Calculated properties

Li6O2ClBr in P4/mmm, tetragonal, +2.4% uniaxial strain along [001]
functional: PBEsol+D3(BJ)
V/N: 11.5 Å³ per atom

MgAg5P in P4/mmm
functional: LAK
V/N: 19.6 Å³ per atom

GeTiO4 in Cmmm
functional: DFT-PBEsol
remark: doubtful
mean high-frequency relative permittivity: 5.975

Li3LaBi2 in P-3m1, trigonal, +2% biaxial strain in the (0001) plane
functional: RPBE
calculated E_gap: 0.26 eV

Fe2Pt3AuNi2 in Pmm2, orthorhombic
functional: EAM (force field)
GH: 51.93 GPa
Young's modulus E in the Hill approximation: 143.2 GPa
Poisson's ratio (Voigt–Reuss–Hill average): 0.378
longitudinal sound velocity vl (polycrystalline): 4.061 km s⁻¹
transverse sound velocity vt of the polycrystalline aggregate: 1.796 km s⁻¹
θD from the mean sound velocity: 256.4 K

wurtzite AlSb, +3% shear strain between [11-20] and [0001]
functional: DFT-PBE
lowest optical-branch frequency at the BZ center (negative for an imaginary mode): 47.18 cm-1

cubic NaTaO3 in Pm-3m
functional: DFT (r2SCAN)
calculated minimum direct energy gap: 3.541 eV
measured: NaTaO3 (orthorhombic, Pnma): band gap 4.1 eV (direct)

Na2V2O3F2 in C2/m, monoclinic
functional: PBE+U
length of lattice vector a: 12.09 angstrom
b-axis length: 8.377 angstrom
c-axis lattice parameter: 5.766 angstrom
interaxial angle β in the conventional cell: 92.10 deg

Mg2LiGe in F-43m, cubic
functional: DFT-PBE
remark: doubtful
density of states N(E) averaged over approximately EF ± 0.2 eV: 0.399 states/eV per atom
average band velocity magnitude at EF: 7.860 10⁵ m/s

rock-salt NaBr, +4.5% biaxial strain in the (001) plane, other dimensions held
functional: PW91
remark: without LO-TO splitting
highest-frequency Γ mode without LO–TO splitting: 131 cm-1
measured: NaBr (Fm-3m): highest zone-centre phonon 135 cm⁻¹ (film, far-infrared transmission)

MnBi in P63/mmc, at 1.5 GPa
functional: DFT-PBEsol
density of states N(E) averaged over approximately EF ± 0.2 eV: 0.513 states/eV per atom
average band velocity magnitude at EF: 5.527 10⁵ m/s
spin polarisation of the electronic states near the Fermi level: 4.58 %
highest spin moment of any atom: 3.227 μ_B
measured: MnBi (P63/mmc) at ambient pressure: ordered moment 3.5 μB (single crystal, for Mn, 300 K, single-crystal neutron diffraction)

ZrW3Si4 in Pmm2
functional: BLYP
calculated E_gap: 0.00 eV